Simulation summary

## PbHgZnTe$_{3}$ [I4mm], at a pressure of 4 GPa
r²SCAN results
theoretical band gap: 0.00 eV

## In$_{2}$MnZnF$_{6}$ [Fm$\bar{3}$m], uniaxial [110] strain of -1%
PBEsol+DMFT results
largest lasting moment of a d shell in the paramagnet: 4.904 μB
largest instantaneous moment of a d shell: 4.913 μB

## Ta$_{2}$CrMo [P4/mmm]
GGA-PBEsol results
volume: 15.4 Å³/atom

## W$_{3}$Te$_{4}$ [P6$_{3}$/m]
HSE results
volume: 23.8 Å³/atom

## ZnO [Pm-3m]
optPBE-vdW results
volume: 9.8 Å³/atom
lab value: ZnO (P63mc): volume = 11.90 Å³/atom (293 K, diffraction)

## TiNi$_{7}$ [P$\bar{6}$m2]
r²SCAN results
net magnetic moment: 0.31 μB/atom

## Nb$_{3}$MoAl$_{2}$C$_{2}$ [P3m1]
GGA-PBEsol results
lowest optical phonon at the zone centre (negative if imaginary): 84.02 cm⁻¹

## Ti$_{5}$Pt$_{3}$Ni$_{2}$Ge$_{5}$ [C2], at a pressure of 15 GPa
PET-OMat-S+D3(BJ) (machine-learned potential) results
volume: 15.1 Å³/atom

## Mg$_{2}$ScSbO$_{6}$ [R3]
LAK results
theoretical smallest direct gap: 4.893 eV

## SrLi$_{6}$Zn$_{4}$ [P$\bar{6}$m2]
MACE-MPA-0 (machine-learned potential) results
lowest optical phonon at the zone centre (negative if imaginary): -31.02 cm⁻¹

## SrPdBi$_{2}$O$_{6}$ [R3]
r²SCAN results
formation energy: -1.40 eV/atom

## C6N6O3 [P21], at 2 GPa
GLLB-SC results
remark: doubtful
mean electron effective mass: 2.51 m_e